First-principles data

Task: estimate the MACE-MPA-0 (machine-learned potential) result for tetragonal TaScSrBaO<sub>6</sub> (P4/nmm).
Answer: E<sub>f</sub> -3.34 eV/atom

Task: estimate the GGA-PBE result for a 2D sheet of Ge<sub>2</sub>PBr (+2.4% uniaxial strain along the shortest lattice vector, other dimensions fixed).
Answer: average distance from each atom to its closest neighbor 2.506 Å, vertical distance between the top and bottom atoms 8.586 Å, d<sub>min</sub>(P–first shell) 2.422 Å and longest P bond length in the first coordination shell 2.489 Å

Task: estimate the PET-OMat-S (machine-learned potential) result for tetragonal NiPtFe<sub>6</sub> (P4/mmm) (uniaxial [110] strain of +1.5%) (remark: doubtful: it relaxed to a cell whose proportions differ from the given one's by over 8%).
Answer: average volume per atom 12.3 A^3/atom

Q: What does DFT-LDA give for orthorhombic Ga<sub>2</sub>Sc<sub>2</sub>YN<sub>5</sub> (Imm2) (uniaxial [001] strain of -1.6%)?
A: The computed bandgap is 0.78 eV.

Q: What does GGA-PBEsol give for AlGa3P4 (P-43m) (-1.5% biaxial strain in the (001) plane)?
A: The minimum optical phonon frequency ω<sub>min</sub> at the Γ point (imaginary modes negative) is 92.77 cm^-1.

Task: estimate the r²SCAN result for rhombohedral W<sub>2</sub>Ta<sub>5</sub>C<sub>7</sub> (R-3m) (under 10 GPa).
Answer: volumetric change -2.673 %

Q: What does GGA-PBEsol give for MgZnO2 (R3m) (-2.4% biaxial strain in the (0001) plane)?
A: The strain energy is 11.51 meV per atom and the average of the two in-plane principal stresses (tension taken as positive) is -6.397 GPa.

Task: estimate the GGA-PBEsol result for Co2Ni2GeSi3 (Pm) (-1% uniaxial strain along [001]).
Answer: longest Si bond length in the first coordination shell 2.676 Å and average transverse strain 0.380 %

Task: estimate the HSE06@PBE result for monoclinic LaAs<sub>3</sub>O<sub>8</sub> (Cm).
Answer: computed bandgap 3.68 eV

Task: estimate the DFT-LDA result for hexagonal MoMnN<sub>2</sub> (P-6m2).
Answer: average DOS within approximately ±0.4 eV of the Fermi level 0.560 states/eV per atom and maximum spin magnetic moment on a single atom 2.046 Bohr magnetons

Q: What does r²SCAN give for cubic ZrO<sub>2</sub> (Fm-3m) (under 16 GPa)?
A: The minimum optical phonon frequency ω<sub>min</sub> at the Γ point (imaginary modes negative) is 303.3 cm^-1.

Q: What does r²SCAN give for Si4C3Ge (P3m1)?
A: The average DOS within approximately ±0.2 eV of the Fermi level is 0.192 states/eV per atom.

Task: estimate the WC result for monoclinic Ag<sub>2</sub>CO<sub>3</sub> (uniaxial [010] strain of -1.6%) (remark: doubtful).
Answer: hole effective mass (harmonic mean over directions) 1.174 m₀

Q: What does GGA-PBE give for cubic VSrO<sub>3</sub> (Pm-3m) (same cell size and shape as SrMoO<sub>3</sub>) (remark: doubtful: the k-mesh, or the interpolation on it, may be too coarse)?
A: The magnetic moment per atom is 0.09 μ_B/atom.

Q: What does PBE+U give for monoclinic Mn<sub>2</sub>SrO<sub>5</sub> (C2)?
A: The unit cell dimension a is 16.45 Å, the length of lattice vector b is 3.863 Å, the cell parameter along the c axis is 9.130 Å and the ∠(a, c) of the conventional cell is 103.3 deg.

Q: What does PBE+U give for monoclinic CoMn<sub>2</sub>Sb<sub>2</sub>O<sub>8</sub> (P2<sub>1</sub>/c)?
A: The maximum spin magnetic moment on a single atom is 4.580 Bohr magnetons.

Task: estimate the r2SCAN+D3(BJ) result for tetragonal AlSb (I-4m2).
Answer: average volume per atom 22.8 A^3/atom
Experimentally, AlSb (F-43m) has a volume of 28.86 Å³/atom (diffraction).

Q: What does r²SCAN give for tetragonal ZnSn<sub>2</sub>Pb<sub>3</sub>S<sub>6</sub> (P4mm)?
A: The hole effective mass (harmonic mean over directions) is 0.190 m₀.

Task: estimate the GGA-PBEsol result for Co3Ni3Cd2N2 (Pmmm) (+3% uniaxial strain along [100]).
Answer: longest N bond length in the first coordination shell 1.921 Å and average transverse strain -0.832 %

Q: What does GGA-PBE give for a 2D sheet of GeBiInTe<sub>4</sub> (biaxial strain ε<sub>∥</sub> = +0.5%) (remark: doubtful)?
A: The hole effective mass (harmonic mean over directions) is 0.352 m₀.

Q: What does HSE give for cubic perovskite TiBaO<sub>3</sub>?
A: The computed direct band gap is 3.192 eV.
As measured, TiBaO3 (Pm-3m) has a band gap of 3.41 eV (thermal gap from high-temperature equilibrium conductivity (above 600 C), conductivity minimum vs PO2).

Task: estimate the GGA-PBEsol result for monoclinic Al<sub>4</sub>As<sub>2</sub>NSb (Pm).
Answer: computed bandgap 0.00 eV

Task: estimate the GGA-PBEsol result for tetragonal Zr<sub>2</sub>BiKO<sub>6</sub> (P4/mmm).
Answer: m<sub>e</sub>* 0.44 m₀

Q: What does DFT-LDA give for trigonal TaPF (P3m1)?
A: The minimum optical phonon frequency ω<sub>min</sub> at the Γ point (imaginary modes negative) is 205.4 cm^-1.

Q: What does GGA-PBE give for a 2D sheet of SnZrSe<sub>4</sub> (biaxial strain ε<sub>∥</sub> = +1.5%)?
A: The work function is 5.99 eV.

Task: estimate the DFT-LDA result for hexagonal Ti<sub>2</sub>SrBaS<sub>6</sub> (P-6m2) (remark: doubtful: it includes the strain energy of another functional's geometry).
Answer: E<sub>f</sub> -1.75 eV/atom

Task: estimate the PBE+U result for cubic VRhBa<sub>2</sub>O<sub>6</sub> (Fm-3m).
Answer: average volume per atom 12.8 A^3/atom

Task: estimate the SevenNet-0 (machine-learned potential) result for ScNb2VB4 (P1) (P1 order with 59% unlike pairs).
Answer: v<sub>t</sub> (polycrystal) 3.637 km s⁻¹ and Debye temperature Θ<sub>D</sub> from the average sound velocity 541.1 K

Q: What does rev-vdW-DF2 give for MoWSe4 (P-6m2)?
A: The ρ is 8.004 g cm⁻³, the average distance from each atom to its closest neighbor is 2.540 Å, the unit cell dimension a is 3.302 Å, the cell parameter along the c axis is 13.09 Å and the average distance from the Se site to its 3 nearest neighbors is 2.540 Å.

Task: estimate the WC result for TaSiC2 (R3m) (remark: doubtful: it includes the strain energy of another functional's geometry).
Answer: E<sub>f</sub> 0.07 eV/atom

Task: estimate the MACE-MPA-0 (machine-learned potential) result for hexagonal GaNdGe (P-6m2) (remark: not the ground state).
Answer: Hill-averaged shear modulus G<sub>H</sub> 46.34 GPa, Young's modulus E in the Hill approximation 114.2 GPa, elastic tensor component C<sub>11</sub> 127.4 GPa, elastic tensor component C<sub>12</sub> 48.67 GPa, elastic tensor component C<sub>13</sub> 40.28 GPa and elastic tensor component C<sub>33</sub> 127.7 GPa

Task: estimate the GW (G₀W₀@PBE) result for hexagonal ordered W<sub>0.5</sub>Mo<sub>0.5</sub>Te<sub>2</sub> (P-6m2).
Answer: computed bandgap 1.07 eV